formula, space group, case, functional, V/N [A^3/atom], lab value
Na3As-type Na3Sb, -, -, DFT (PBEsol), 29.0, volume 29.48 Å³/atom (diffraction)
TaV, "Pm-3m, no. 221", -, DFT (PBE), 15.9, -
O4SiTi, "Cmmm, no. 65", -, r2SCAN meta-GGA, 9.1, -
zinc-blende InP, -, "(001) biaxial strain, ε = -0.75%", vdW-DF-C09, 25.8, unstrained InP (F-43m): volume 25.27 Å³/atom (diffraction)